Formula; Space group; System; Functional; Volume per atom [A^3/atom]; expt.
Nb2Ta2SiP7; P1, #1; -; r2SCAN meta-GGA; 16.1; -
AgNi4Ti; F-43m, #216; pressure: 10 GPa; DFT (PBEsol); 11.5; -
Co7Cr3; C2/m, #12; -; MACE-MPA-0 (machine-learned potential); 10.9; -
Ir7Cu; Fm-3m, #225; -3% biaxial strain parallel to (001); CHGNet 0.3.0 (machine-learned potential); 14.0; -
SnGaFeZr6; P-6, #174; -3% biaxial strain parallel to (0001); r2SCAN meta-GGA; 20.2; -
InAgTeS; I212121, #24; -; DFT (PBEsol); 28.0; -
BiSeI (bismuth selenide iodide); P21/m, #11; +1% biaxial strain parallel to (100); rev-vdW-DF2; 35.9; unstrained BiSeI (Pnma): volume 32.34 Å³/atom (293 K, diffraction)
fcc metallic rhodium; -; -1% biaxial strain parallel to (110); GFN1-xTB (tight binding); 14.1; unstrained Rh (Fm-3m): volume 13.75 Å³/atom (diffraction)
Ca2HFBr2; P-4m2; -; MS2; 20.5; -
AlHfCN; P3m1, #156; -; MACE-MPA-0 (machine-learned potential); 11.3; -
Au7PdCu; P312, #149; -; r2SCAN meta-GGA; 16.7; -
MoSnZrO6; Cm, #8; -; DFT (PBEsol); 11.2; -
InBN2; R3m; -; DFT (PBEsol); 10.4; -
CuPt4CoRu2; P4/mmm, #123; -1% biaxial strain parallel to (001); PET-OMat-S (machine-learned potential); 14.1; -
ZrTaPd8; Cmmm; -; HSE06 hybrid DFT; 15.8; -
BiInCsH; P3m1, #156; +1% biaxial strain parallel to (0001); MACE-MPA-0 (machine-learned potential); 34.2; -